{"compound": "triclinic C20H16Br4InS8Se8", "space_group": "P-1, No. 2", "system": "at 1 GPa", "method": "rev-vdW-DF2", "density of states within about 0.4 eV of the Fermi level [states/eV per atom]": 0.065}
{"compound": "hexagonal Li2 Nb1 S4 V1", "space_group": "P-6m2, No. 187", "method": "r2SCAN meta-GGA", "remark": "doubtful: the gap is so narrow that the bands may be inverted", "hole mass (harmonic mean over directions) [m_e]": 0.817}
{"compound": "Ag2AlO4", "space_group": "I41/a", "method": "r2SCAN meta-GGA", "remark": "doubtful: the average over energy may be far from the value at the Fermi level itself, and can even change the other way", "density of states within about 0.4 eV of the Fermi level [states/eV per atom]": 0.509}
{"compound": "Ge7Si", "space_group": "P-4m2", "system": "+2% uniaxial strain along [100]", "method": "DFT (PBEsol)", "lowest optical phonon at the zone centre (negative if imaginary) [cm⁻¹]": 67.04}
{"compound": "tetragonal Pt5 Rh1", "space_group": "P4/mmm, No. 123", "method": "DFT (PBEsol)", "formation energy [eV/atom]": -0.01}
{"compound": "rhombohedral As1 Ga2 In2 Sb3", "space_group": "R-3m, No. 166", "method": "r2SCAN+SOC", "volume [Å³/atom]": 24.7}
{"compound": "monoclinic Cl6 In1 Lu1", "space_group": "C2/c, No. 15", "method": "rev-vdW-DF2", "formation energy [eV/atom]": -1.82}
{"compound": "L10 FeNi", "space_group": "P4/mmm", "method": "WC", "density of states within about 0.2 eV of the Fermi level [states/eV per atom]": 0.638, "mean Fermi velocity [10⁵ m/s]": 4.468, "spin polarisation near the Fermi level [%]": -27.19, "largest spin moment on one atom [μB]": 2.550, "experiment": "FeNi (alloy, Fm-3m): ordered moment = 2.6 μB (for Fe, neutron diffuse scattering)"}
{"compound": "trigonal Ba1 Ir1 O6 Pt1", "space_group": "P312, No. 149", "system": "+1% biaxial strain in the (0001) plane, other dimensions held", "method": "OFR2", "net magnetic moment [μB/atom]": 0.30}
{"compound": "Nb2C", "space_group": "P-3m1", "method": "PET-MAD-S 1.6 (machine-learned potential)", "volume [Å³/atom]": 14.2}
{"compound": "orthorhombic Ga1 Ir4 Mn3", "space_group": "Pmmm, No. 47", "system": "-2.4% biaxial strain in the (001) plane", "method": "DFT (PBEsol)", "remark": "doubtful", "volume [Å³/atom]": 12.9}
{"compound": "monoclinic C7H8N4S", "space_group": "P21, No. 4", "system": "at 1 GPa", "method": "LAK", "calculated band gap [eV]": 2.85}
{"compound": "RuIrCo4", "space_group": "C2/m", "method": "BEEF-vdW", "remark": "doubtful: it includes the strain energy of another functional's geometry", "formation energy [eV/atom]": 0.45}
{"compound": "Zr3Sn2S3Se7", "space_group": "P3m1", "method": "r2SCAN+rVV10", "volume [Å³/atom]": 25.2}
{"compound": "trigonal Cd1 Na2 S1 Te1", "space_group": "P3m1, No. 156", "method": "PBEsol+D3", "lowest optical phonon at the zone centre (negative if imaginary) [cm⁻¹]": 82.25}
{"compound": "monoclinic Cd1 Pb3 Sn2 Te6", "space_group": "C2/m, No. 12", "method": "MACE-MPA-0 (machine-learned potential)", "volume [Å³/atom]": 33.4}
{"compound": "AgAuZnSiSe4", "space_group": "I-4", "method": "HSE06 hybrid DFT", "calculated smallest direct gap [eV]": 1.041}
{"compound": "Ba3LaAg4", "space_group": "R-3m", "method": "PET-OMAD-S (machine-learned potential)", "elastic constant C44 [GPa]": 10.03, "Poisson's ratio (Hill average)": 0.336, "longitudinal speed of sound in a polycrystal [km/s]": 2.623, "transverse speed of sound in a polycrystal [km/s]": 1.305, "elastic Debye temperature [K]": 139.4}
{"compound": "hexagonal Ga1 Ni1 V1", "space_group": "P63/mmc, No. 194", "method": "r2SCAN meta-GGA", "lattice constant a [Å]": 4.118, "lattice constant c [Å]": 5.107, "density [g/cm³]": 7.942, "mean distance to the nearest neighbour [Å]": 2.436}
{"compound": "monoclinic ordered GaP0.5As0.5", "space_group": "Cm, No. 8", "system": "+3% biaxial strain in the (010) plane, other dimensions held", "method": "evGW0@r2SCAN", "calculated band gap [eV]": 1.62, "experiment": "unstrained GaP0.5As0.5 (alloy, F-43m): band gap = 2.05 eV"}
{"compound": "tetragonal Cu1 F6 Ta1", "space_group": "P42/mcm, No. 132", "method": "MGGAC", "mean electron effective mass [m_e]": 2.68}
{"compound": "tetragonal Cr2 Fe5 Ni1", "space_group": "I4/mmm, No. 139", "method": "DFT (PBEsol)", "remark": "doubtful", "transverse speed of sound in a polycrystal [km/s]": 3.870, "elastic Debye temperature [K]": 579.7}
{"compound": "IrSnTe4", "space_group": "C2", "method": "PET-MAD-S 1.6 (machine-learned potential)", "volume [Å³/atom]": 28.2}
{"compound": "hexagonal Ce1 V2", "space_group": "P6/mmm, No. 191", "system": "on the lattice of LuV2", "method": "r2SCAN meta-GGA", "net magnetic moment [μB/atom]": 0.37}
{"compound": "hexagonal As4 Cs1 N3 O6", "space_group": "P6/mmm, No. 191", "method": "DFT-LDA", "volume [Å³/atom]": 16.6}
{"compound": "aluminum monoselenide", "system": "nanosheet", "method": "rev-vdW-DF2", "remark": "without LO-TO splitting", "highest zone-center phonon frequency [cm-1]": 454}
{"compound": "orthorhombic Al2 Cu1 Ir1", "space_group": "Cmme, No. 67", "system": "-0.8% uniaxial strain along [010]", "method": "PET-OMat-S (machine-learned potential)", "volume [Å³/atom]": 13.6}
{"compound": "triclinic C26H10N4S4", "space_group": "P-1, No. 2", "method": "HISS+SOC", "calculated smallest direct gap [eV]": 1.040}
{"compound": "NbS2", "space_group": "P63/mmc", "method": "rev-vdW-DF2", "density of states within about 0.4 eV of the Fermi level [states/eV per atom]": 0.591}
{"compound": "monoclinic Pb3 S1 Sn3 Te5", "space_group": "Cm, No. 8", "method": "PET-OMat-S (machine-learned potential)", "volume [Å³/atom]": 33.4}
{"compound": "orthorhombic Cl1 Cr2 I1 Se2", "space_group": "Pmm2, No. 25", "method": "DFT-LDA", "largest spin moment on one atom [μB]": 2.863}
{"compound": "Cd5Hg2Se7", "space_group": "R3m", "method": "Stillinger-Weber (force field)", "shear modulus (Hill average) [GPa]": 27.23, "Young's modulus (Hill average) [GPa]": 69.75, "elastic constant C11 [GPa]": 92.27, "elastic constant C12 [GPa]": 34.81, "elastic constant C13 [GPa]": 31.88, "elastic constant C33 [GPa]": 95.23}